{"compound": "calcite-type zinc carbonate", "system": "-1.2% [0001] uniaxial strain", "method": "PET-MAD-S 1.6 (machine-learned potential)", "V/N [Å^3/atom]": 9.3, "experiment": "unstrained ZnCO3 (R-3c): volume = 9.39 Å³/atom (diffraction)"}
{"compound": "Li4SrSe2I2", "space_group": "P4/mmm", "method": "GGA-PBEsol", "V/N [Å^3/atom]": 27.4}
{"compound": "CaAl2HfO6", "space_group": "P4/mmm", "method": "MACE-MPA-0 (machine-learned potential)", "V/N [Å^3/atom]": 10.0}
{"compound": "zinc-blende GaAs", "space_group": "F-43m", "system": "+1% uniaxial strain along [111]", "method": "vdW-DF-cx", "V/N [Å^3/atom]": 23.8, "experiment": "unstrained GaAs (F-43m): volume = 22.59 Å³/atom (diffraction)"}
{"compound": "GaAlP2", "space_group": "P3m1", "system": "+3% uniaxial strain along [0001]", "method": "MACE-MPA-0 (machine-learned potential)", "V/N [Å^3/atom]": 21.3}
{"compound": "ordered In0.5Ga0.5Te", "space_group": "I222", "method": "GGA-PBE", "V/N [Å^3/atom]": 30.9}
{"compound": "AlNb3N4", "space_group": "Pm-3m", "method": "MACE-MPA-0 (machine-learned potential)", "V/N [Å^3/atom]": 10.7}
{"compound": "NbMoS4", "space_group": "P-6m2", "system": "under biaxial strain of +2.4% in the (0001) plane", "method": "LDA", "V/N [Å^3/atom]": 18.2}
{"compound": "Hf2SrBaO6", "space_group": "P4/mmm", "method": "AM05", "V/N [Å^3/atom]": 14.1}
{"compound": "In4Ag6AuNi", "space_group": "Cm", "method": "GGA-PBEsol", "V/N [Å^3/atom]": 17.7}
{"compound": "V2TiHfO8", "space_group": "Pm", "system": "under biaxial strain of -1% in the (001) plane", "method": "PET-OMat-S (machine-learned potential)", "V/N [Å^3/atom]": 17.6}
{"compound": "ordered Sc0.5In0.5N", "space_group": "Pm", "method": "PET-MAD-S 1.6 (machine-learned potential)", "V/N [Å^3/atom]": 11.9}
{"compound": "NiSi2", "space_group": "Fm-3m", "system": "-1.5% uniaxial strain along [001]", "method": "r²SCAN", "V/N [Å^3/atom]": 12.9, "experiment": "unstrained NiSi2 (Fm-3m): volume = 13.17 Å³/atom (diffraction)"}
{"compound": "Ga4NiFeLa2", "space_group": "Amm2", "system": "under biaxial strain of +1.2% in the (001) plane", "method": "GGA-PBE", "V/N [Å^3/atom]": 20.7}
{"compound": "WZrN2", "space_group": "P-6", "system": "under biaxial strain of -0.5% in the (10-10) plane", "method": "AM05", "V/N [Å^3/atom]": 11.5}
{"compound": "NiCo3Fe4", "space_group": "I4/mmm", "system": "under biaxial strain of -1.2% in the (100) plane", "method": "PET-OMat-S (machine-learned potential)", "V/N [Å^3/atom]": 11.3}
{"compound": "NbWS2Se2", "space_group": "P3m1", "method": "PBE+D3(BJ)", "V/N [Å^3/atom]": 19.2}
{"compound": "Al2CS", "space_group": "R3m", "system": "under biaxial strain of -1% in the (0001) plane", "method": "GGA-PBEsol", "V/N [Å^3/atom]": 15.1}
{"compound": "chalcopyrite lithium gallium telluride", "method": "PET-OMat-S (machine-learned potential)", "V/N [Å^3/atom]": 30.8}
{"compound": "Al3Sc2GaN6", "space_group": "Amm2", "method": "PET-OMAD-S+D3(BJ) (machine-learned potential)", "V/N [Å^3/atom]": 9.3}
{"compound": "rocksalt germanium monosulfide", "system": "at 10 GPa", "method": "LDA", "V/N [Å^3/atom]": 16.6, "experiment": "GeS (Pnma) at ambient pressure: volume = 20.48 Å³/atom (diffraction)"}
{"compound": "Pt2VS6", "space_group": "C2/m", "method": "PBE+D3(BJ)", "V/N [Å^3/atom]": 17.4}
{"compound": "anatase-type stannic oxide", "space_group": "I41/amd", "method": "GGA-PBEsol", "remark": "doubtful: the pseudopotential, basis or grid may have caused an error", "V/N [Å^3/atom]": 14.4, "experiment": "SnO2 (P42/mnm): volume = 11.91 Å³/atom (diffraction)"}
{"compound": "CrZr2Si6", "space_group": "C222", "method": "PET-OMat-S (machine-learned potential)", "V/N [Å^3/atom]": 15.1}
{"compound": "NaLiP2Se4", "space_group": "Cm", "method": "PET-OMat-S (machine-learned potential)", "V/N [Å^3/atom]": 23.1}
{"compound": "ordered Zr0.75Ti0.25S2", "space_group": "Pmm2", "method": "MACE-MPA-0 (machine-learned potential)", "V/N [Å^3/atom]": 24.9}
{"compound": "Ga2NI", "space_group": "P-6m2", "method": "vdW-DF", "V/N [Å^3/atom]": 24.8}
{"compound": "VWC2", "space_group": "Pmm2", "method": "vdW-DF-C09", "V/N [Å^3/atom]": 9.8}
{"compound": "GeSi2N4", "space_group": "P21/m", "method": "GFN1-xTB (tight binding)", "V/N [Å^3/atom]": 11.8}
{"compound": "ZnPtCd2", "space_group": "P4/mmm", "system": "under biaxial strain of -2.4% in the (001) plane", "method": "GGA-PBEsol", "V/N [Å^3/atom]": 16.9}
{"compound": "CsLiCdF4", "space_group": "P4/mmm", "method": "rVV10", "V/N [Å^3/atom]": 19.9}
{"compound": "GaIn2N2Sb", "space_group": "P3m1", "method": "GGA-PBEsol", "V/N [Å^3/atom]": 18.3}